VTaO4 (space group P-4m2) by PBE+U → computed E_gap 1.68 eV
trigonal ZrMgCSe (space group P3m1, No. 156) by HSE06@PBE → computed E_gap 1.74 eV
tetragonal hafnium zirconium carbide (Hf2ZrC3) (space group I4/mmm, No. 139) by DFT (PBEsol) → computed E_gap 0.00 eV
monoclinic ruthenium cobalt nickel silicide (RuCo2NiSi8) (space group C2/m, No. 12), +0.5% biaxial strain in the (010) plane by revPBE → computed E_gap 0.00 eV
monoclinic ordered Si0.5Ge0.5 (space group Cm, No. 8), +1.6% biaxial strain in the (001) plane, other dimensions held by GFN1-xTB (tight binding) → computed E_gap 0.39 eV; vs lab value: Si0.5Ge0.5 (alloy, amorphous): optical gap 1.43 eV (film, hydrogenated a-Si,Ge:H, about 50 at.% Ge, magnetron sputtered, Tauc plot)
monoclinic Ti4Pb2O9F2 (space group C2/m, No. 12) by DFT (PBEsol) → computed E_gap 2.36 eV; vs lab value: optical gap 3.0 eV (at an unstated temperature, by diffuse reflectance spectroscopy)
γ-Zn3P2O8 by PBE0@PBE → computed E_gap 6.46 eV
rhombohedral ordered Mg0.4Zn0.6Se (space group R3m, No. 160) by HSE06 hybrid DFT → computed E_gap 2.54 eV